Simulation summary

ordered Ta₀.₅Nb₀.₅P (Pmm2); DFT (PBEsol); density of states within about 0.2 eV of the Fermi level 0.181 states/eV per atom; shear modulus (Hill average) 129.7 GPa; Young's modulus (Hill average) 322.1 GPa; Poisson's ratio (Hill average) 0.242; longitudinal speed of sound in a polycrystal 6.515 km/s; transverse speed of sound in a polycrystal 3.802 km/s
In₂GaSb₂As (Imm2); r2SCAN meta-GGA; shear modulus (Hill average) 27.66 GPa; Young's modulus (Hill average) 70.30 GPa; Poisson's ratio (Hill average) 0.271; Vickers hardness (empirical estimate) 4.177 GPa; longitudinal speed of sound in a polycrystal 3.963 km/s; transverse speed of sound in a polycrystal 2.223 km/s
HfZrSi₂O₈ (I-4), on the lattice of HfZrGe2O8; DFT (PBEsol); calculated band gap 4.05 eV
Cs2Pb2Cl3Br3 (P-4m2); DFT (PBE); calculated smallest direct gap 1.907 eV; vs measured: CsPbBr1.5Cl1.5 (alloy, Pnma): band gap = 2.72 eV
MoNb₂CN₂ (P-6m2); DFT (PBEsol); formation energy -0.80 eV/atom
WMo2ReS8 (P3m1), -0.5% biaxial strain in the (0001) plane; PBE+D3(BJ); volume 17.1 Å³/atom
scandium gallium magnesium oxide (ScGaMgO₄) (R3m); WC (remark: doubtful); hole mass (harmonic mean over directions) 1.473 m_e
intermetallic GaZn (P-6m2); PET-OMAD-S (machine-learned potential) (remark: doubtful: it relaxed to a cell whose proportions differ from the given one's by over 8%); volume 16.1 Å³/atom
zinc silicon nitride (P-6m2), at 3 GPa; rev-vdW-DF2; calculated band gap 0.00 eV
ordered Cr₂S₁.₅Se₁.₅ (R3), +0.8% uniaxial strain along [0001]; DFT (PBEsol) (remark: doubtful: the gap is so narrow that the bands may be inverted); mean electron effective mass 0.26 m_e
titanium vanadium silicide (TiV₄Si₃) (I4/mcm), -2.4% biaxial strain in the (001) plane; r2SCAN meta-GGA; lattice constant a 9.279 Å; lattice constant c 4.776 Å; density 5.425 g/cm³; mean distance to the nearest neighbour 2.425 Å; shortest distance from Si to its first shell of neighbours 2.388 Å; longest distance from Si to its first shell of neighbours 2.740 Å
VSeTe (P-6m2), -2.4% biaxial strain in the (0001) plane; DFT-LDA; density of states within about 0.2 eV of the Fermi level 0.914 states/eV per atom; spin polarisation near the Fermi level -13.74 %; largest spin moment on one atom 0.592 μB